Calculated properties

According to HSE12s+SOC, CaAu₅Si₂ [Immm] (under uniaxial strain of +0.5% in the [010] direction) has a calculated energy gap of 0.0 eV. At the revTPSS level, ZrTiFe₂Ir₂In₂ [P4̄m2] (at the lattice parameters of ZrTiFe₂Ir₂Al₂) shows a calculated energy gap of 0.0 eV. At the DFT (PBEsol) level, WAlO₄ [Cmmm] (uniaxially strained by +1.5% along [010], zero transverse strain) shows a calculated energy gap of 0.0 eV. At the HSE06 hybrid DFT level, PbCd₂Se₂Te [P3m1] (at the lattice parameters of PbMg₂Se₂Te) (remark: doubtful) shows a calculated energy gap of 0.2 eV. According to HSE06 hybrid DFT, Ru₂CuAl₆ [C2/c] has a calculated energy gap of 0.0 eV. According to r²SCAN+D3(BJ), NbMo₂Se₄Te₂ [P6̄m2] (under uniaxial strain of +1.6% in the [112̄0] direction) has a calculated energy gap of 0.0 eV. At the r2SCAN meta-GGA level, CrTi2MoN4 [R3m] shows a calculated energy gap of 0.0 eV. At the DFT-LDA level, FeAl [Pm3̄m] (under uniaxial strain of -2% in the [110] direction) shows a calculated energy gap of 0.0 eV. Experiment gives unstrained FeAl (Pm-3m) a band gap of 0 eV (metallic, no gap). According to RS-DDH+SOC, C₁₀H₁₀Br₄N₂Pt [C2/m] (shear strain of +3% between the [001] and [010] directions) has a calculated energy gap of 2.4 eV. According to HSE06 hybrid DFT, YGa₂AlN₄ [I4̄] has a calculated energy gap of 3.3 eV. According to HSE06 hybrid DFT, Co₂Nb₃Ge₄ [C2/m] (at the lattice parameters of Co₂Hf₃Ge₄) has a calculated energy gap of 0.0 eV. At the DD-RSH-CAM level, CdTlN₃O₆ [R3] shows a calculated energy gap of 6.1 eV. According to HSE06 hybrid DFT, Ba₂Y₂O₄IBr [P4mm] (at the lattice parameters of Sr₂Y₂O₄IBr) has a calculated energy gap of 4.0 eV. According to HSE03, Ca₂OSe [P4/nmm] has a calculated energy gap of 3.3 eV. According to N12, Ti3Al [P63/mmc] (+1% biaxial strain in the (11-20) plane) has a calculated energy gap of 0.0 eV. In the lab, unstrained Ti3Al (P63/mmc) shows a band gap of 0 eV (metallic, no gap). According to r²SCAN+rVV10, C₆H₁₈Cr₂N₁₂ [R3̄] (uniaxially strained by +1.6% along [11̄00], zero transverse strain) has a calculated energy gap of 2.9 eV. According to vdW-DF-cx, NbW₂S₃Te₂Se [Cm] has a calculated energy gap of 0.0 eV. According to r2SCAN meta-GGA, Ag₂CuAl₄ [R3m] (-3% biaxial (0001) strain at constant perpendicular cell length) has a calculated energy gap of 0.0 eV. According to HSE12s, Pu₃Sn [P4mm] has a calculated energy gap of 0.0 eV. At the HSE06 hybrid DFT level, Cs₂AuIrCl₆ [Fm3̄m] shows a calculated energy gap of 1.4 eV. According to BLYP, MgZn₅Se₂Te₄ [P3m1] has a calculated energy gap of 0.7 eV. At the r²SCAN+D3(BJ) level, Pt3ZrTeSe7 [P3m1] (at 1.5 GPa) shows a calculated energy gap of 0.0 eV. According to DFT (PBEsol), Hf2RuPt3Si4 [P-4m2] (at 15 GPa) has a calculated energy gap of 0.0 eV. At the SG4 level, Hf₃Ge₂ [P4/mbm] (-3.6% biaxial (001) strain at constant perpendicular cell length) shows a calculated energy gap of 0.0 eV. Experimentally, unstrained Hf3Ge2 (P4/mbm) has a band gap of 0 eV (metallic, no gap).